Simulation summary

Formula	Symmetry	Method	Remark	V/N [Å3/atom]	experiment
Sc6InSnC2	Fm-3m	PET-OMat-S (machine-learned potential)	-	18.8	-
Sb4SSeTe4	Pm	PET-OMat-S+D3(BJ) (machine-learned potential)	-	29.4	-
CdCu2	I4/mmm	PET-MAD-S 1.6 (machine-learned potential)	-	14.3	-
GePbSi8Sn2	Cm	MACE-MPA-0 (machine-learned potential)	-	24.4	-
zinc-blende CdTe	-	PET-OMat-S+D3(BJ) (machine-learned potential)	-	34.7	volume 34.01 Å³/atom (diffraction)
CsK3O4Tl4	P1	DFT-PBEsol	-	24.5	-
Ba2CaO12SrZr4	I4/mmm	rigid-ion Morse (force field)	-	14.5	-
ordered In0.5Ga0.5P	Pmn2_1	PBE+D3(BJ)	-	22.9	-
GeO8Si2Sn	Pmmm	SevenNet-0 (machine-learned potential)	-	9.6	-
AlBN4Sc2	P3m1	SevenNet-0 (machine-learned potential)	-	11.5	-
As2Ni	Fm-3m	MACE-MPA-0 (machine-learned potential)	-	17.1	As2Ni (Pnnm): volume 16.29 Å³/atom (diffraction)
rutile HfO2	-	DFT-r2SCAN	-	12.4	HfO2 (P21/c): volume 11.53 Å³/atom (diffraction)
HfO3Zn	C2/m	SevenNet-l3i5+D3(BJ) (machine-learned potential)	-	12.5	-
CaO6ScSrV	I-4	PW91	-	12.1	-
CoFe4	C2/m	PET-OMat-S (machine-learned potential)	-	10.7	-
cubic Br3CsPb	-	SCAN	-	41.1	volume 40.45 Å³/atom (diffraction)
Al3O6Sc	R3	DFT-PBE	-	9.5	-
Cu4Ni	C2/m	MACE-MPA-0 (machine-learned potential)	-	11.8	-
BaCu2O2	I4_1/amd	rigid-ion Morse (force field)	doubtful: it relaxed to a cell whose proportions differ from the given one's by over 8%	16.0	volume 16.48 Å³/atom (diffraction)
hexagonal BiNa3	P6_3/mmc	DFT-r2SCAN	-	29.4	-
LuO8Ta2Y	P2	SevenNet-l3i5 (machine-learned potential)	-	12.6	-
BaO6Pb2Sr	Imm2	DFT-PBEsol	-	15.2	-
AuPt2	C2/c	PET-OMat-S (machine-learned potential)	-	16.3	-
As2Ga3P	Imm2	RPBE+D3	-	22.7	-